Simulation summary

In₁₇RuSe₂₇ (P1)
functional: r2SCAN+rVV10
V/N: 26 Å3/atom

alpha-Ge₃N₄, Ga-for-Ge substitution
functional: r2SCAN, against HSE06's band edges
acceptor energy level E_A measured from the top of the valence band: 0.97 eV
deepest defect level measured from the nearest band edge: 0.97 eV

Tb2AgSi3 (Fmmm), (111) surface
functional: DFT (r2SCAN)
specific surface energy: 1.1 J/m²

Zr₂SnN(0001) surface (P6₃/mmc)
functional: DFT (r2SCAN)
r2SCAN molecular adsorption energy of H₂O: -0.81 eV

NbMo₂O₆ (P4₂/mnm)
functional: DFT (r2SCAN)
crystallographic density D_x: 6.11 g/cm^3
decomposition energy (negative if stable): 54 meV/atom
E_coh: 6.16 eV/atom

Hf₅Al₃N (P6₃/mcm)
functional: DFT (PBEsol)
incompressibility: 133 GPa

AgZnGaTe₃ (Cm)
functional: r2SCAN with spin-orbit coupling
bandgap computed using r2SCAN with SOC: 0.42 eV

Ba₂CuScO₄(101) surface (P4/mmm)
functional: DFT (r2SCAN)
ionisation energy: 3.1 eV

Hg₁₆CdBe₁₅Te₃₂ (I-4)
functional: HSEsol
net spin moment: 0.0 μ_B/atom

Na3GeSe3 (P21/c)
functional: hybrid DFT (HSE06)
calculated lowest direct bandgap: 2.94 eV
calculated band gap with SOC: 2.87 eV

CdAsO₂Cl (P2₁/m)
functional: r2SCAN+rVV10
crystallographic density D_x: 5.09 g/cm^3
decomposition energy (negative if stable): 3 meV/atom
E_coh: 3.62 eV/atom

CsGdCdS₃ (Cmcm)
functional: DFT (r2SCAN)
shear modulus: 17 GPa
Young's modulus of elasticity: 43 GPa

Mg₂AgAl(001) surface (Cmcm)
functional: DFT (r2SCAN)
remark: on (001), next to Ag, Al and Mg
DFT-r2SCAN energy of side-by-side H₂ dissociation products: -0.33 eV

YInO3 (P63cm)
functional: derived from HSE06, and from the study of self-trapping (r2SCAN, with the carrier's self-interaction removed), with any spin-orbit correction
calculated energy gap, corrected for any spin-orbit coupling, minus the depth of the self-trapped hole (STH) state measured from the VBM: 2.28 eV

Mg₅Al₂(101) surface (Ibam)
functional: DFT (r2SCAN)
specific surface energy: 0.8 J/m²

HgZn3Te4 (Pmn21)
functional: r2SCAN+rVV10 for the defects, against the other code's G0W0 band edges
p-type Fermi-level pinning energy relative to the G₀W₀ valence band maximum: -0.08 eV
E_CBM(G0W0) − E_F at the n-type doping limit: 0.13 eV

Ti₂V₄O₉ (C2/c)
functional: r2SCAN+U+rVV10
ΔH_f: -2.8 eV/atom

La₂GaTe (Cmcm)
functional: DFT (r2SCAN)
maximum local magnetic moment: 0.11 μB
J_s: 0.00 T
magnitude of the spin polarisation P at the Fermi energy: 0.00 %
energy of the lowest non-ferromagnetic order relative to the ferromagnetic state: -6 meV per magnetic atom

Nb₄AlC₂ (Cmcm)
functional: r2SCAN+rVV10
V/N: 14 Å3/atom

YbHf15Ge16 (Cm), no spin
functional: DFT (r2SCAN)
ΔH_f: -0.7 eV/atom

Heusler Co2FeSn (Fm-3m)
functional: DFT (r2SCAN)
net spin moment: 1.5 μ_B/atom
measured: Co2FeSn (Fm-3m): saturation moment per atom = 1.295 μB (film, 5 K, magnetometry)

Mg₃Rh₂Cu (P-3m1)
functional: r2SCAN+rVV10
surface energy weighted by Wulff facet area fractions: 1.775 J/m²
flatness of the Wulff construction: 1
elongation of the equilibrium crystal shape: 1
sphericity of the Wulff shape: 0.95
E_f of a 5 nm nanoparticle: -0.169 eV/atom

emplectite (BiCuS₂)
functional: the study of doping limits (r2SCAN+rVV10, against HSE06's band edges)
p-type Fermi level limit above E_v: 0.07 eV
n-type Fermi-level limit below E_C: 0.31 eV
larger of the doping-limit offsets E_C − E_lim(n) and E_lim(p) − E_V: 0.31 eV

CaMnSi (P4/nmm)
functional: DFT (r2SCAN)
ΔH_f: -0.5 eV/atom